breyite (CaSiO3) (space group P-1), Pb substituting for Si (site 2 of 3), 1 in 6; M05-2X; calculated largest spacing between adjacent energy levels near the Fermi level 7.661 eV; calculated energy gap between occupied and unoccupied states 7.661 eV
Na₂Ba₂UO₂S₄ (space group P1̄), substitutional cadmium on the sodium site (Cd_Na), x_Cd = 25%; r2SCANh (remark: doubtful); calculated largest spacing between adjacent energy levels near the Fermi level 0.964 eV; calculated energy gap between occupied and unoccupied states 0.964 eV
YLuTa2O8 (space group C2), Mo substituting for Ta (site 1 of 2), 1 in 4; PBEsol; calculated largest spacing between adjacent energy levels near the Fermi level 2.460 eV; calculated energy gap between occupied and unoccupied states 0.224 eV
Cd2SSe (space group Pmm2), Hg substituting for Cd (site 5 of 6), 1 in 16; LDA; calculated largest spacing between adjacent energy levels near the Fermi level 0.321 eV; calculated energy gap between occupied and unoccupied states 0.321 eV
portlandite CaH₂O₂, neutral interstitial calcium (Caᵢ), supercell size: 45 atoms; TASK; calculated largest spacing between adjacent energy levels near the Fermi level 5.187 eV; calculated energy gap between occupied and unoccupied states 1.538 eV
GeO2 (space group I-4), Al substituting for Ge, 1 in 12; PBEsol; calculated largest spacing between adjacent energy levels near the Fermi level 3.444 eV; calculated energy gap between occupied and unoccupied states 0.076 eV; vs lab value: undoped GeO2 (rutile, P42/mnm): band gap 4.68 eV
Ga₇P₆As (space group R3m), substitutional germanium on the gallium site (Ge_Ga) (site 6 of 7), substituted fraction x = 1/21; HSE12; calculated largest spacing between adjacent energy levels near the Fermi level 1.604 eV; calculated energy gap between occupied and unoccupied states 0.000 eV
MgCd₃Te₄ (space group Pm), neutral cadmium monovacancy (V_Cd) (site 3 of 3), supercell size: 32 atoms; WC (remark: doubtful: the moment doesn't fit the electron count, so bands are partly filled on this k-mesh); calculated largest spacing between adjacent energy levels near the Fermi level 1.070 eV; calculated energy gap between occupied and unoccupied states 0.000 eV
β-silicon nitride, substitutional niobium on the silicon site (Nb_Si), substituted fraction x = 1/18; r2SCAN-L; calculated largest spacing between adjacent energy levels near the Fermi level 1.958 eV; calculated energy gap between occupied and unoccupied states 0.781 eV; vs lab value: undoped Si3N4 (amorphous): band gap 5.0 eV (approximate value)
Li₄Sr₃Ge₂N₆ (space group C2/m), neutral germanium monovacancy (V_Ge), supercell size: 45 atoms; DSH (remark: doubtful: the run may have ended in a false, metastable or unconverged electronic or spin state); calculated largest spacing between adjacent energy levels near the Fermi level 0.904 eV; calculated energy gap between occupied and unoccupied states 0.000 eV; highest spin moment of any atom 1.035 Bohr magnetons
CdZn₅S₆ (space group Cm), neutral sulfur monovacancy (V_S) (site 4 of 6), supercell size: 48 atoms; r2SCAN; calculated largest spacing between adjacent energy levels near the Fermi level 2.689 eV; calculated energy gap between occupied and unoccupied states 2.689 eV
rock-salt CaO (space group Fm-3m), Au substituting for Ca, 1 in 16; HSE06; calculated largest spacing between adjacent energy levels near the Fermi level 2.706 eV; calculated energy gap between occupied and unoccupied states 0.000 eV; total spin moment per cell 1 Bohr magnetons; highest spin moment of any atom 0.384 Bohr magnetons; vs lab value: undoped CaO (Fm-3m): band gap 7.0 eV